Compound, Space group, Method, Remark, Result, observed
TiV4WAg2, P4/nmm, r²SCAN, the magnetic order is undecided, largest atomic moment 0.68 μB; magnetisation 0.00 T; size of the spin polarisation at Fermi level 0.00 %; lead of parallel spins over the best other order -2 meV per magnetic atom, -
Co5ZnAl4, P4/mmm, r²SCAN, -, largest atomic moment 0.87 μB; magnetisation 0.00 T; size of the spin polarisation at Fermi level 0.00 %; lead of parallel spins over the best other order -7 meV per magnetic atom, -
HfZr3Fe6Al2, R3m, r²SCAN, -, largest atomic moment 2.34 μB; magnetisation 0.00 T; size of the spin polarisation at Fermi level 0.00 %; lead of parallel spins over the best other order -9 meV per magnetic atom, -
V3Ge2Si4, C222, r²SCAN, the magnetic order is undecided, largest atomic moment 0.24 μB; magnetisation 0.07 T; size of the spin polarisation at Fermi level 15 %; lead of parallel spins over the best other order 1 meV per magnetic atom, -
Ca11MoC24, Pm, r²SCAN, the magnetic order is undecided, largest atomic moment 0.97 μB; magnetisation 0.04 T; size of the spin polarisation at Fermi level 100 %; lead of parallel spins over the best other order 0.0 meV per magnetic atom, -
Mg7NiO8, P4/mmm, r²SCAN+U, -, largest atomic moment 1.66 μB; magnetisation 0.00 T; lead of parallel spins over the best other order -94 meV per magnetic atom, -
MnGaO3, Ibca, r²SCAN, -, largest atomic moment 3.26 μB; magnetisation 0.00 T; lead of parallel spins over the best other order -41 meV per magnetic atom, -
V3(PO4)2, P2_1/c, HSE06, -, largest atomic moment 2.27 μB; magnetisation 0.00 T; lead of parallel spins over the best other order -41 meV per magnetic atom, -
Ti4In2N, I41/amd, r²SCAN, -, largest atomic moment 0.26 μB; magnetisation 0.00 T; size of the spin polarisation at Fermi level 0.00 %; lead of parallel spins over the best other order -7 meV per magnetic atom, -
PbBi22TcAs8Se24, P1, r²SCAN+rVV10, -, largest atomic moment 1.96 μB; magnetisation 0.00 T; lead of parallel spins over the best other order -2.3 meV per magnetic atom, -
Ag3SiO4, P4/nmm, r²SCAN, -, largest atomic moment 0.20 μB; magnetisation 0.09 T; size of the spin polarisation at Fermi level 18 %; lead of parallel spins over the best other order 8 meV per magnetic atom, -
Ba3NiAs2Cl4, P2_1/m, r²SCAN+rVV10, the magnetic order is undecided, largest atomic moment 0.22 μB; magnetisation 0.02 T; size of the spin polarisation at Fermi level 38 %; lead of parallel spins over the best other order -1 meV per magnetic atom, -
Ca12Mg5AuIr6O36, P-1, r²SCAN, the magnetic order is undecided, largest atomic moment 1.12 μB; magnetisation 0.05 T; lead of parallel spins over the best other order -38 meV per magnetic atom, -
Fe2HfAl, Fm-3m, r²SCAN, -, largest atomic moment 2.22 μB; magnetisation 0.00 T; size of the spin polarisation at Fermi level 0.00 %; lead of parallel spins over the best other order -46 meV per magnetic atom, -
GdIn17As6Se36, P1, r²SCAN+rVV10, the magnetic order is undecided, largest atomic moment 6.98 μB; magnetisation 0.05 T; lead of parallel spins over the best other order 0.0 meV per magnetic atom, -
CaCoPt4AuSn, P4/mmm, r²SCAN, the magnetic order is undecided, largest atomic moment 2.28 μB; magnetisation 0.23 T; size of the spin polarisation at Fermi level 38 %; lead of parallel spins over the best other order 1 meV per magnetic atom, -
SrSc3HfInCON, Cmcm, r²SCAN, the magnetic order is undecided, largest atomic moment 0.06 μB; magnetisation 0.03 T; size of the spin polarisation at Fermi level 41 %, -
BaNiAs2O7, P-1, r²SCAN+U, -, largest atomic moment 1.71 μB; magnetisation 0.00 T; lead of parallel spins over the best other order -3 meV per magnetic atom, -
Sr2LaAl2O7, I4/mmm, r²SCAN, the magnetic order is undecided, largest atomic moment 0.18 μB; magnetisation 0.08 T; size of the spin polarisation at Fermi level 96 %; lead of parallel spins over the best other order 1 meV per magnetic atom, -
LaScGe, I4/mmm, r²SCAN, -, largest atomic moment 0.26 μB; magnetisation 0.15 T; size of the spin polarisation at Fermi level 61 %; lead of parallel spins over the best other order 9 meV per magnetic atom, -
Gd2O2(SO4), C2/c, r²SCAN, -, largest atomic moment 6.86 μB; magnetisation 0.00 T; lead of parallel spins over the best other order -5 meV per magnetic atom, -
Mn2FeAlC, P4/mmm, r²SCAN, -, largest atomic moment 2.82 μB; magnetisation 0.00 T; size of the spin polarisation at Fermi level 0.00 %; lead of parallel spins over the best other order -35 meV per magnetic atom, -
UReB4, R-3m, r²SCAN, -, largest atomic moment 0.91 μB; magnetisation 0.00 T; size of the spin polarisation at Fermi level 0.00 %; lead of parallel spins over the best other order -4.5 meV per magnetic atom, -
Na2Co5O10, P2_1/m, r²SCAN+U+rVV10, -, largest atomic moment 1.04 μB; magnetisation 0.00 T; lead of parallel spins over the best other order -18 meV per magnetic atom, -
TiVO4, Cmmm, r²SCAN, -, largest atomic moment 0.81 μB; lead of parallel spins over the best other order -1 meV per magnetic atom, -
MnFe2B3, Pmma, r²SCAN, -, largest atomic moment 2.71 μB; magnetisation 0.00 T; size of the spin polarisation at Fermi level 0.00 %; lead of parallel spins over the best other order -20 meV per magnetic atom, -
Co3In6Te, I4/mmm, r²SCAN, -, largest atomic moment 1.25 μB; magnetisation 0.00 T; size of the spin polarisation at Fermi level 0.00 %; lead of parallel spins over the best other order -41 meV per magnetic atom, -
åkermanite-type Sr2CoSi2O7, -, HSE06, -, largest atomic moment 2.52 μB; magnetisation 0.00 T; lead of parallel spins over the best other order -3 meV per magnetic atom, "ordered moment = 2.94 μB (single crystal, for Co, 2.3 K, single-crystal neutron diffraction), saturation moment per atom = 0.2917 μB (single crystal, in a saturating field, 2 K, high-field magnetization up to 32 T)"
Mn5Si, C2/m, r²SCAN, -, largest atomic moment 3.54 μB; magnetisation 0.00 T; size of the spin polarisation at Fermi level 0.00 %, -
PaCoC, P42/mmc, r²SCAN, -, largest atomic moment 1.28 μB; magnetisation 0.00 T; size of the spin polarisation at Fermi level 0.00 %; lead of parallel spins over the best other order -29.6 meV per magnetic atom, -
SmMgGe, P4/nmm, r²SCAN, 4f moments left out, largest atomic moment 0.29 μB; magnetisation 0.14 T; size of the spin polarisation at Fermi level 9 %; lead of parallel spins over the best other order 18 meV per magnetic atom, -
Ca15Ru(O2)16, I4/mmm, r²SCAN, the magnetic order is undecided, largest atomic moment 2.93 μB; magnetisation 0.08 T; lead of parallel spins over the best other order -1 meV per magnetic atom, -